[our DFT code (PBEsol)] Si: the Si(001) surface with 1 C, 2 Cl and 1 Si added, structure 94ec40: E_rel (start = 0) = -1.90 eV
[r2SCAN+rVV10] L12 NbRh3: volume per atom = 14 Å³/atom [experiment: volume 14.43 Å³/atom (diffraction)]
[PBE] Y2Rh (I4/mcm), (211) surface: surface energy σ = 0.9 J m⁻²
[VASP (PBEsol with hybrid band edges)] zinc-doped GaAs with a dopant concentration of 10^17.4 cm⁻³, annealed at 400 °C after growth at 700 °C, an anion share of 0.38 and a hydrogen partial pressure of 10^−1 bar: common logarithm of the number of holes per cubic centimeter = 17.36, common logarithm of the compensating charge per cubic centimetre = 12.51, dopant supersaturation = -0.822 eV
[r2SCAN+rVV10] TiHCl (No. 166): calculated bandgap = 0.0 eV
[strained cells' stresses (r2SCAN+rVV10)] CsLuO2 (P21/m), temperature: 300, carriers: holes, doping: 19: longitudinal modulus M passed to AMSET = 88 GPa
[r²SCAN] Rh5Cu3 (R-3m): magnetic moment per atom = 0.0 μ_B/atom
[PBEsol] GaInAs2 with +1.4% applied strain: formation enthalpy from the binaries = 20.0 meV/atom
[r²SCAN] Y5Pd2Cd (I4/mcm): magnetic moment per atom = 0.1 μ_B/atom
[PBE] La3Al (No. 221): volume per atom = 31 Å³/atom
[our DFT code (r2SCAN)] crystal of CuInSe2 grown at anion share 1, copper share 0.5 and a temperature of 450 °C, with lithium doping of 10^18 per cm³: acceptor ionization energy E_A = 0.0386 eV
[r²SCAN] LuZrF7 (No. 113): magnetic moment per atom = 0.0 μ_B/atom
[r2SCAN+rVV10] ThHCl (R-3m): ΔE_f = -1.3 eV per atom
[r²SCAN] YSnGe(111) surface (No. 63): work function = 3.9 eV
[r²SCAN] KNb2Se4 (No. 164): volume per atom = 23 Å³/atom
[DD-r2SCANH with spin-orbit coupling] zinc hydroxyfluoride (No. 62): DD-r2SCANH minimum direct gap minus fundamental gap = 0.00 eV
[r2SCAN+rVV10] Ti2Cd3 (No. 164): magnetic moment per atom = 0.0 μ_B/atom
[r²SCAN] PaPtZn2 (No. 225): ρ = 13.02 g/cm^3, energy relative to competing phases = 251 meV/atom, cohesive energy = 4.12 eV per atom, density of states at the Fermi level = 0.21 per eV per atom
[r²SCAN] MoB2P4(20-21) surface (No. 186) (remark: may be polar): surface energy σ = 2.1 J m⁻²
[rev-vdW-DF2] lead diiodide (No. 59): magnetic moment per atom = 0.0 μ_B/atom
[r²SCAN] Sc2Ti2O7 (No. 12): volume per atom = 13 Å³/atom
[r²SCAN] MgRh3Te6 (No. 162): magnetic moment per atom = 0.0 μ_B/atom
[r²SCAN] LuRu3B2 (No. 191): magnetic moment per atom = 0.0 μ_B/atom
[PBE] YRu2Si2 (No. 139): ρ = 6.89 g/cm^3, cohesive energy = 6.26 eV per atom, density of states at the Fermi level = 0.48 per eV per atom